Calculations on GaMo4S8 in F-43m with revPBE yield a magnetic moment per atom of 0.08 μB per atom.

With r2SCAN+D3, we obtain for CeRh3 in Pm-3m a magnetic moment per atom of 0.00 μB per atom.

With HSEsol, we obtain for cubic Laves phase ScNi₂ a magnetic moment per atom of 0.03 μB per atom.

With r2SCAN+rVV10, we obtain for NbMn₂ Laves phase (remark: in its own antiferromagnetic order) a magnetic moment per atom of 0.00 μB per atom.

With PBE+D3, we obtain for Heusler Co₂TiAl in No. 225 a magnetic moment per atom of 0.25 μB per atom. Measurements on Co2TiAl (Fm-3m) find a saturation moment per atom of 0.185 μB.

With GGA-PBEsol, we obtain for TiBr2 in P-3m1 (remark: it relaxed far from the starting structure; in its own antiferromagnetic order) a magnetic moment per atom of 0.00 μB per atom.

Calculations on monoclinic CuHg(SeO₃)₂ in No. 14 with r2SCANh (remark: in its own antiferromagnetic order) yield a magnetic moment per atom of 0.00 μB per atom.

Calculations on orthorhombic Cr₂SiO₄ in No. 70 with PBE+D3 (remark: D3 may have made this false; in its own antiferromagnetic order) yield a magnetic moment per atom of 0.00 μB per atom.

With GGA-PBE, we obtain for trigonal Cr₂N in No. 162 (remark: in its own antiferromagnetic order) a magnetic moment per atom of 0.00 μB per atom.

Calculations on spinel CdFe₂O₄ with r2SCAN+rVV10 (remark: in its own antiferromagnetic order) yield a magnetic moment per atom of 0.00 μB per atom.

Calculations on orthorhombic CsGdHgSe₃ in No. 63 with r²SCAN (remark: in its own antiferromagnetic order) yield a magnetic moment per atom of 0.00 μB per atom.

Calculations on orthorhombic EuGa₂Se₄ in No. 70 with vdW-DF-cx yield a magnetic moment per atom of 0.00 μB per atom.

Calculations on tetragonal USi₂ in No. 141 with revTPSS (remark: in its own antiferromagnetic order) yield a magnetic moment per atom of 0.00 μB per atom.

With HSE06+D3, we obtain for CsCl-type HfRu a magnetic moment per atom of 0.00 μB per atom.

With r2SCANh, we obtain for tetragonal HfAu₂ in No. 139 a magnetic moment per atom of 0.10 μB per atom.

Calculations on MnAl₂O₄ spinel in No. 227 with PBE0 (remark: in its own antiferromagnetic order) yield a magnetic moment per atom of 0.00 μB per atom.

Calculations on L12 Fe3Pt in Pm-3m with BEEF-vdW yield a magnetic moment per atom of 2.19 μB per atom. Experimentally, it has a saturation moment per atom of 2.15 μB.

Calculations on cubic Laves phase GdIr₂ with GGA-PBEsol yield a magnetic moment per atom of 2.34 μB per atom. As measured, GdIr2 (Fd-3m) has a saturation moment per atom of 2.28 μB (cubic Laves).

With HSE, we obtain for brownmillerite Sr₂Co₂O₅ in No. 46 (remark: in its own antiferromagnetic order) a magnetic moment per atom of 0.00 μB per atom.

Calculations on Heusler Co2MnSi in Fm-3m with LAK yield a magnetic moment per atom of 1.25 μB per atom. As measured, it has a saturation moment per atom of 1.23 μB (L2_1 Heusler).

With PBE+U, we obtain for perovskite YbFeO₃ a magnetic moment per atom of 0.20 μB per atom. When YbFeO3 (Pnma) is measured, the saturation moment per atom is 0.009 μB (orthoferrite, in a saturating field, weak ferromagnetic moment of canted antiferromagnet).

Calculations on CrCl2 in Pnnm with rVV10 (remark: in its own antiferromagnetic order) yield a magnetic moment per atom of 0.00 μB per atom.

Calculations on pyrite-type MnTe2 in Pa-3 with LDA (remark: in its own antiferromagnetic order) yield a magnetic moment per atom of 0.00 μB per atom.

With vdW-DF-cx, we obtain for triclinic Ti₄O₇ in No. 2 a magnetic moment per atom of 0.07 μB per atom.